{"formula": "TaV3C", "sg": "Pnma", "case": "chlorine interstitial", "xc": "r²SCAN", "remark": "with one C atom pushed out of its site, with the framework broken", "Cl binding energy (one added atom) [eV]": -1.66}
{"formula": "InSn2Bi", "sg": "Pmmn", "case": "(102) surface plane", "xc": "r2SCAN+rVV10", "surface formation energy [J/m²]": 0.50}
{"formula": "Cu2ZnGeSe2S2", "sg": "C2", "observed": "Cu2ZnGeSe2S2 (alloy, I-4): band gap 1.69 eV (film, external quantum efficiency edge)", "xc": "HSE06", "calculated smallest direct gap [eV]": 1.22, "calculated Eg^SOC [eV]": 1.19}
{"formula": "CsBiO2", "sg": "C2/c", "xc": "an optimally tuned hybrid (PBE-based)", "optimally tuned αSR [%]": 20.0, "spatial spread of the Wannier orbital on which the hybrid functional is tuned [Å²]": 1.56}
{"formula": "ZnInAlO4", "sg": "Cmcm", "case": "Sb on Zn's site", "xc": "a hydrogen-like model (on r2SCAN's band mass)", "remark": "a hydrogen-like estimate", "donor level below the CBM (HSE06) [eV]": 0.03}
{"formula": "AgCdAlTe3", "sg": "Cm", "case": "(010) surface", "xc": "the study of adsorption in HSE06 (starting from r2SCAN+rVV10's structures)", "DFT-HSE06 adsorption energy of atomic oxygen [eV]": 1.03, "DFT-HSE06 adsorption energy of atomic sulfur [eV]": 0.32, "difference in adsorption energies (O minus S) at the HSE06 level [eV]": 0.71}
{"formula": "Rb2MoSe4", "sg": "Pnma", "xc": "G0W0 with the Bethe-Salpeter equation (from r2SCAN)", "calculated G0W0+BSE optical gap [eV]": 1.79, "lowest direct excitonic transition energy from G₀W₀ and the Bethe–Salpeter equation [eV]": 1.79, "calculated exciton binding energy included in the optical gap [eV]": 0.39}
{"formula": "wurtz-stannite Cu2HgSiS4", "xc": "the study of doping limits (r2SCAN+rVV10, against HSE06's band edges)", "n-type doping limit below the conduction band minimum [eV]": 0.735, "p-type doping limit above the VBM [eV]": 0.14}